{"compound": "ilmenite TiFeO3", "system": "+2% uniaxial strain along [0001]", "method": "SevenNet-0 (machine-learned potential)", "strain energy per atom [meV/atom]": 1.624, "uniaxial tensile stress (negative in compression) [GPa]": 2.417}
{"compound": "tetragonal CeAlGe", "space_group": "I4_1md, No. 109", "system": "+3% uniaxial strain along [100], other dimensions held", "method": "SevenNet-l3i5 (machine-learned potential)", "strain energy per atom [meV/atom]": 6.803, "uniaxial tensile stress (negative in compression) [GPa]": 3.227}
{"compound": "trigonal ordered Mg0.5Zn0.5O", "space_group": "P3m1, No. 156", "method": "LDA", "ρ_calc [g/cm³]": 4.407, "average distance from each atom to its closest neighbor [Å]": 1.951, "a-axis length [Å]": 3.232, "lattice parameter c [Å]": 5.069, "shortest distance between zinc and a neighbouring atom [Å]": 1.958}
{"compound": "CsCl-type NiAl", "system": "-1% uniaxial strain along [111]", "method": "PBEsol", "remark": "without LO-TO splitting", "highest-frequency Γ mode without LO–TO splitting [cm-1]": 318}
{"compound": "orthorhombic ordered Sn0.25Si0.75C", "space_group": "Amm2, No. 38", "method": "PBEsol", "bulk modulus [GPa]": 194}
{"compound": "hexagonal Au2VCS", "space_group": "P-6m2, No. 187", "system": "on the lattice of Tl2VCS", "method": "BLYP", "N(E) within ~0.2 eV of EF [states/eV per atom]": 1.017}
{"compound": "Hf3VCN3", "space_group": "Amm2", "system": "spins ferromagnetic", "method": "r2SCAN", "N(E) within ~0.4 eV of EF [states/eV per atom]": 0.272, "spin polarisation in the vicinity of the Fermi level [%]": 10.91, "maximum atom-resolved spin moment [μ_B]": 1.608}
{"compound": "hexagonal Co6Zn5Al2", "space_group": "P6_3/mmc, No. 194", "method": "PBE", "net magnetization [μB/atom]": 0.00}
{"compound": "rhombohedral In2Ga2SbAs3", "space_group": "R3m, No. 160", "method": "PET-OMat-S (machine-learned potential)", "volume [A^3/atom]": 28.3}
{"compound": "tetragonal ordered Cd0.5Hg0.5S", "space_group": "P-4m2, No. 115", "system": "+4.5% shear strain between [110] and [001]", "method": "Stillinger-Weber (force field)", "remark": "without LO-TO splitting", "highest-frequency Γ mode without LO–TO splitting [cm-1]": 368}
{"compound": "GeSb2S4", "system": "two-dimensional structure", "method": "PBEsol", "remark": "doubtful", "EA [eV]": 4.97}
{"compound": "Mo2Se3Te", "space_group": "P3m1", "system": "-1.2% uniaxial strain along [11-20]", "method": "HSE06", "computed band-gap energy [eV]": 1.01, "experimental value": "Mo2Se3Te (alloy, P63/mmc): optical gap = 1.42 eV (1 layer, photoluminescence peak)"}